{"compound": "Ag₂AuMg₃", "space_group": "No. 123", "method": "PET-MAD-S 1.6 (machine-learned potential)", "C44 [GPa]": 53.83, "Hill-averaged Poisson ratio": 0.315, "longitudinal sound velocity vl (polycrystalline) [km s⁻¹]": 3.829, "transverse acoustic velocity vT in polycrystalline form [km s⁻¹]": 1.990, "θD from the mean sound velocity [K]": 253.8}
{"compound": "2H-zinc sulfide", "system": "+2.25% [1-100]/[0001] shear strain", "method": "DFT-LDA", "remark": "without LO-TO splitting", "ω_max(Γ) [cm^-1]": 351, "experimental value": "unstrained ZnS (F-43m): highest zone-centre phonon 276.9 cm⁻¹ (inelastic neutron scattering at room temperature)"}